Calculated properties

gamma-InSe, two-dimensional structure, 1L nanosheet / PBEsol+D3 / electron affinity χ: 4.28 eV [measured: InSe (layered, R3m): electron affinity = 4.45 eV (few layers)]
CoFCl (space group P21/m), sheet, 1 layer / mTASK / electron affinity χ: 3.65 eV
AuCoF6, Rh substituting for Co in a sheet, 1 in 4 / r2SCAN / electron affinity χ: 7.40 eV
Zn2Mg2S3Te (space group Cm, monoclinic), (010) facet, 10.0 Å slab / HSE12 / electron affinity χ: 2.92 eV
Ga2SeS, sheet / HISS / electron affinity χ: 3.43 eV
CdMgI4 (space group P2/m, monoclinic), two-dimensional structure, 2 ML / r2SCAN+D3(BJ) / electron affinity χ: 4.00 eV
InAl3P2As2 (space group R3m), (11-20) surface, 10.0 Å film / vdW-DF-cx / electron affinity χ: 4.51 eV
AlSc5N6 (space group Cmmm, orthorhombic), (010) facet, 13.2 Å slab / r2SCAN / electron affinity χ: 2.90 eV
AgCs3F4 (space group Immm, orthorhombic), (100) facet, 6.0 Å slab / HISS / electron affinity χ: 1.36 eV
MnTeMoO6, neutral vacant Mo site in a sheet, 36-atom supercell / r2SCAN+rVV10 (remark: doubtful) / electron affinity χ: 5.25 eV
MgCaGe (space group Pnma, orthorhombic), (100) facet, 14.8 Å slab / HSE06 / electron affinity χ: 1.77 eV
AuLiH2 (space group R-3m, rhombohedral), (11-20) facet, 14.1 Å slab / r2SCAN (remark: doubtful: the k-points may have missed a band edge, or a crossing of bands) / electron affinity χ: 3.75 eV
SnGe2Se2Te (space group Cmc21, orthorhombic), (110) facet, 5.7 Å slab / HSEsol / electron affinity χ: 3.43 eV
SrMnZrN3, (110) film, about 9 Å thick (on the ordered crystal's own axes), with Pb for the outermost Sr / PBEsol (remark: doubtful) / electron affinity χ: 3.31 eV
GaAlP2 (space group P21/m), (001) surface, 19.3 Å film / PBEsol / electron affinity χ: 4.07 eV
Janus SnSSe (space group P3m1), sheet, 3 layers / LDA (remark: doubtful) / electron affinity χ: 6.01 eV
Pb3S2Se (space group Immm, orthorhombic), (100) facet, 10.5 Å slab / LAK / electron affinity χ: 4.11 eV
Pb3O4 (space group Pbam, orthorhombic), (100) facet, 17.0 Å slab / PBEsol / electron affinity χ: 4.88 eV
TiZrHfS6, two-dimensional structure / HSE06 / electron affinity χ: 5.29 eV
PdRb2H4 (space group P42/mnm, tetragonal), (100) facet, 11.6 Å slab / HISS / electron affinity χ: 1.05 eV
YbOBr (space group P4/nmm, tetragonal), two-dimensional structure, 2 ML / sX-LDA (remark: 4f levels left out) / electron affinity χ: 2.65 eV
TlCdCsCl6 (space group P312, trigonal), (11-20) facet, 10.2 Å slab / HSE06 / electron affinity χ: 4.79 eV
NiPdTe (space group Pnma, orthorhombic), (010) facet, 3.7 Å slab / HSE06 / electron affinity χ: 4.45 eV
Al4InPAs4 (space group Cm, monoclinic), (010) facet, 8.1 Å slab / LDA / electron affinity χ: 4.22 eV